DFT results

At the r2SCAN+D3(BJ) level, Hf2Zr2S7Se (P3m1) (+1% uniaxial strain along [0001]) shows an average electron effective mass of 0.69 m_e. According to PBEsol, AgCrF5 (Immm) (spins ferromagnetic) has a lattice constant a of 3.791 Å, a lattice parameter b of 6.544 Å, a unit-cell edge length c of 8.157 Å, a calculated density of 4.183 g/cm³ and a mean NN distance of 1.893 Å. According to PBEsol, monoclinic Al3GaTlO8 (Cm) has an enthalpy of formation of -2.19 eV atom⁻¹. According to GW (G0W0 from PBEsol), tetragonal NiTi (P4/nmm) has a D(E) averaged from about 0.2 eV below to about 0.2 eV above EF of 1.329 states/eV per atom and a Fermi velocity averaged over the Fermi surface of 2.077 10⁵ m/s. In the lab, MoS2 (P63/mmc) shows a formation enthalpy of -276 kJ/mol. At the r2SCAN+rVV10 level, monoclinic MoS2 (C2/m) shows an enthalpy of formation of -0.89 eV atom⁻¹. According to HSE06, WNi2Si3 (R3m) (remark: doubtful: it includes the strain energy of another functional's geometry) has an enthalpy of formation of -0.13 eV atom⁻¹. At the HSE06 level, rhombohedral ordered In2Se0.5S0.5 (R-3m) (at a pressure of 1 GPa) shows a calculated band gap Eg of 0.00 eV. According to rev-vdW-DF2, trigonal Sn3SSe3Te2 (P3m1) (P3m1-ordered, unlike-pair fraction 0%) has a cell volume per atom of 27.3 A^3/atom. According to r²SCAN, C5H5ClIAs (P21/m) (at 3 GPa) (remark: doubtful) has an orientationally averaged effective hole mass (harmonic average) of 2.303 m_e. At the optPBE-vdW level, CoAu3In3Sn (Pmm2) (spins ferromagnetic) shows a D(E) averaged from about 0.4 eV below to about 0.4 eV above EF of 0.547 states/eV per atom, a spin polarisation in the vicinity of the Fermi level of -22.88 % and a highest spin moment of any atom of 0.690 μB. At the r2SCAN+SOC level, tetragonal Al2Co (I4/mmm) (lattice fixed to that of RuAl2) shows a D(E) averaged from about 0.2 eV below to about 0.2 eV above EF of 0.190 states/eV per atom, a highest spin moment of any atom of 1.149 μB and a max. abs. orbital moment on a single atom of 0.035 μB. According to PBEsol, a two-dimensional crystal of MoTe2 has an electron work function of 4.50 eV. At the OFR2 level, trigonal Pt2Au7 (P-31m) shows a D(E) averaged from about 0.2 eV below to about 0.2 eV above EF of 0.415 states/eV per atom. According to PBEsol, CaAlF5 (Immm) (remark: doubtful) has an orientationally averaged effective hole mass (harmonic average) of 7.156 m_e. According to AM05, trigonal Ca2CN2H2 (P-3m1) has an enthalpy of formation of -0.82 eV atom⁻¹. When N2 (solid) at ambient pressure is measured, the refractive index is 1.22 (at 488 nm, 60 K). According to r2SCAN+D4, orthorhombic N (C2221) (at a pressure of 2 GPa) has an energy at which optical absorption first reaches 10 per micrometre of 8.283 eV, a power reflection coefficient at 589 nm of 3.695 %, a 589 nm refractive index of 1.476, an optical extinction coefficient at a wavelength of 589 nm of 0.000, a 193 nm refractive index of 1.635 and an optical extinction coefficient at a wavelength of 193 nm of 0.000. Experiment gives SnTa3 (Pm-3n) a volume of 18.36 Å³/atom (diffraction). According to r2SCAN-L, cubic SnTa3 (Pm-3n) has a cell volume per atom of 18.7 A^3/atom. At the LDA level, trigonal PtIrCa2O6 (P-3m1) shows a D(E) averaged from about 0.2 eV below to about 0.2 eV above EF of 0.593 states/eV per atom. At the HSE06 level, monoclinic ordered Cd0.5Hg0.5S0.75Se0.25 (Pm) shows a calculated band gap Eg of 0.92 eV. As measured, MgCu2SiS4 (Pmn21) has a band gap of 3.2 eV (powder, UV/Vis/NIR diffuse reflectance). According to r2SCAN0, MgCu2SiS4 (Pmn21) has a calculated lowest direct bandgap of 4.077 eV. At the EAM (force field) level, trigonal Cu2AgNi3 (P3m1) shows a cell volume per atom of 12.5 A^3/atom. According to r2SCAN+rVV10, monoclinic Pt3NiSrS5O3 (Cm) has an enthalpy of formation of -0.82 eV atom⁻¹. At the vdW-DF-cx level, tetragonal Nb5Ba2O9 (P4/mmm) (under biaxial strain of +3% in the (001) plane) shows a calculated band gap Eg of 0.00 eV. According to r²SCAN, orthorhombic Sn3Ag3Y3SrBa2 (Imm2) (under biaxial strain of -1% in the (100) plane) has a lattice constant a of 5.553 Å, a lattice parameter b of 16.40 Å, a unit-cell edge length c of 7.701 Å, a calculated density of 6.197 g/cm³, a mean NN distance of 3.281 Å and a shortest center-to-vertex distance in the Sr coordination polyhedron of 3.231 Å.